DFT results

## GeHfO₈Si₂ (space group C2)
HSE06@PBE results
computed direct gap E_g,dir: 6.480 eV

## ordered GaTe₀.₅Se₀.₅ (space group P-3m1), uniaxial strain ε = +0.75% along [1-100]
PBE0 results
computed direct gap E_g,dir: 1.751 eV
experimental value: GaTe0.5Se0.5 (alloy, monoclinic, C2/m): band gap 1.8 eV (nanostructure, photoluminescence)

## cubic barium zirconate, +1.5% shear, axes [001] and [110]
GGA-PBE results
computed direct gap E_g,dir: 3.314 eV
experimental value: unstrained BaZrO3 (cubic perovskite, Pm-3m): smallest direct gap 4.86 eV (UV-visible transmittance)

## ordered Ge₀.₇₅Si₀.₂₅ (space group P3m1)
B3PW91 results
computed direct gap E_g,dir: 1.133 eV

## rock-salt strontium telluride (space group Fm-3m), ε_biax = +3% in the (001) plane
GGA-PBE results
computed direct gap E_g,dir: 2.484 eV
experimental value: unstrained SrTe (Fm-3m): smallest direct gap 3.6 eV (optical spectroscopy)

## Hg₂Mg₄SSeTe₄ (space group C2)
HSE results
computed direct gap E_g,dir: 1.734 eV

## S₅SeW₃ (space group Cm), ε_biax = +1% in the (001) plane
GFN1-xTB (tight binding) results
computed direct gap E_g,dir: 1.595 eV

## Ga2PAs (space group Pm), -1.2% biaxial strain in the (010) plane
HSE06@PBE results
computed direct gap E_g,dir: 1.794 eV
experimental value: GaP0.5As0.5 (alloy, F-43m): smallest direct gap 2.04 eV (polycrystal, 1e+17 carriers per cm³, 300 K, electroreflectance)

## AsB₆N₅ (space group R32)
HSE06@PBE results
computed direct gap E_g,dir: 2.506 eV

## h-boron nitride, uniaxial ε_[1-100] = +3.6%, ε_⊥ = 0
GW (G0W0@PBE) results
computed direct gap E_g,dir: 4.881 eV
experimental value: BN (hexagonal (layered), P63/mmc): smallest direct gap 6.42 eV (film, 300 K, photocurrent excitation spectroscopy)

## InN₄Sc₂Y (space group P1)
PBE0 results
computed direct gap E_g,dir: 2.530 eV

## beta-quartz silica
HSE06@PBE results
computed direct gap E_g,dir: 7.641 eV
experimental value: SiO2 (P42/mnm): optical gap 8.75 eV (single crystal, 290 K, optical absorption threshold)

## BiSbSeTe2 (space group R3m), +1.2% biaxial strain in the (0001) plane
PBE0@PBE results
remark: doubtful: the step to a band edge, which was taken from another method's bands, may not hold here
computed direct gap E_g,dir: 0.315 eV

## Ba2SrTi3O9 (space group Cm), -0.5% biaxial strain in the (001) plane
GGA-PBE results
computed direct gap E_g,dir: 2.544 eV

## ordered K₀.₅Na₀.₅I (space group R-3m), ε_biax = +1.5% in the (0001) plane
r2SCAN0 results
computed direct gap E_g,dir: 5.818 eV

## wurtzite GaP (space group P63mc), -2% biaxial strain in the (10-10) plane
HSE06@PBE results
computed direct gap E_g,dir: 1.935 eV
experimental value: GaP (P63mc): band gap 2.19 eV (nanostructure, film, 10 K, photoluminescence excitation)

## cesium bromide (CsBr) (space group Pm-3m), in the TlBr lattice
rev-vdW-DF2 results
computed direct gap E_g,dir: 4.355 eV
experimental value: unstrained CsBr (CsCl type, Pm-3m): band gap 7.3 eV (mostly low-temperature values)

## AlB₃N₂P₂ (space group P3m1)
GGA-PBEsol results
computed direct gap E_g,dir: 0.681 eV

## rhombohedral AlBiO₃ (space group R3c), at 2.5 GPa
HSE results
computed direct gap E_g,dir: 4.045 eV

## AgGaHg₂S₄ (space group Pmn2₁)
r²SCAN results
computed direct gap E_g,dir: 0.604 eV

## lithium chloride (LiCl) (space group P6₃mc), uniaxial ε_[0001] = +1.6%, ε_⊥ = 0
GW (G0W0@LDA) results
computed direct gap E_g,dir: 8.801 eV
experimental value: unstrained LiCl (rock salt, Fm-3m): band gap 9.4 eV (mostly low-temperature values)

## W2Se3Te (space group P3m1), +1% biaxial strain in the (0001) plane
PBE0@PBE results
computed direct gap E_g,dir: 2.248 eV

## W3MoSe6Te2 (space group P3m1), +1.5% biaxial strain in the (0001) plane
HSE06@PBE results
computed direct gap E_g,dir: 1.580 eV

## Al₃LuO₆ (space group R3)
GGA-PBEsol results
computed direct gap E_g,dir: 5.033 eV

## lithium gallate (LiGaO₂) (space group P4/mmm), uniaxial strain ε = +0.8% along [001]
HSE06@PBE results
computed direct gap E_g,dir: 3.138 eV
experimental value: unstrained LiGaO2 (Pna21): band gap 5.6 eV (powder, optical band gap)

## cadmium telluride (CdTe), ε_biax = +2% in the (111) plane
GW (G0W0@PBE) results
computed direct gap E_g,dir: 1.205 eV
experimental value: unstrained CdTe (F-43m): band gap 1.44 eV

## ordered W₀.₅Mo₀.₅Se₁.₅Te₀.₅ (space group P3m1), ε_biax = -0.8% in the (0001) plane
HSE06@PBE results
computed direct gap E_g,dir: 1.630 eV

## Se3Cl2 (space group P21/c), -2.4% uniaxial strain along [100]
PBE+D3(BJ) results
computed direct gap E_g,dir: 1.597 eV

## PbSi3C4 (space group P3m1), +1.5% uniaxial strain along [11-20], other dimensions held
AM05 results
remark: doubtful: the gap is so narrow that the bands may be crossed or inverted
computed direct gap E_g,dir: 1.385 eV

## ordered Sn₀.₅Si₀.₅O₂ (space group C2), under biaxial strain of +2.4% in the (010) plane, other dimensions fixed
GGA-PBE results
computed direct gap E_g,dir: 2.337 eV

## S₂Sc₂Se (space group P-3m1)
r2SCAN+rVV10 results
computed direct gap E_g,dir: 1.774 eV

## LuO₈ScTa₂ (space group P2), ε_biax = -2.25% in the (001) plane
WC results
computed direct gap E_g,dir: 4.089 eV